First-principles data

Formula, Space group, Case, Functional, Remark, Highest-frequency Γ mode without LO–TO splitting [cm^-1], experimental value
AgTi, P4/nmm, -, PBEsol, without LO-TO splitting, 290, -
O4Sc2Zn spinel, -, -, rigid-ion Morse (force field), without LO-TO splitting, 742, -
Al2CuPt, P2/m, -, MACE-MPA-0 (machine-learned potential), without LO-TO splitting, 307, -
fluoroperovskite CaCsF3, -, -, WC, without LO-TO splitting, 388, -
Bi5GaSe4Te5, P3m1, -, GFN1-xTB (tight binding), without LO-TO splitting, 219, -
AlB2-type B2Nb, -, -, LDA, without LO-TO splitting, 828, -
diamond-cubic Ge, Fd-3m, -, GFN1-xTB (tight binding), without LO-TO splitting, 228, highest zone-centre phonon 301 cm⁻¹ (Raman spectroscopy)
Al8Cu3Ti, C222, -, EAM (force field), doubtful: it relaxed to a cell whose proportions differ from the given one's by over 8%; without LO-TO splitting, 322, -
graphite (C), P63/mmc, "(0001) biaxial strain, ε = -2.4%", LDA, without LO-TO splitting, 1759, "unstrained C (graphite, P63/mmc): highest zone-centre phonon 1588 cm⁻¹ (E1u infrared-active mode, infrared spectroscopy)"
α-cristobalite O2Si, -, under uniaxial strain of -2% in the [001] direction, SevenNet-l3i5 (machine-learned potential), without LO-TO splitting, 1162, "unstrained O2Si (P41212): highest zone-centre phonon 1196 cm⁻¹ (powder, infrared spectroscopy)"
MoW, Cmmm, -, PET-OMat-S (machine-learned potential), without LO-TO splitting, 240, -
Cl4Cs3Rb, Cmmm, -, PET-OMat-S (machine-learned potential), without LO-TO splitting, 138, -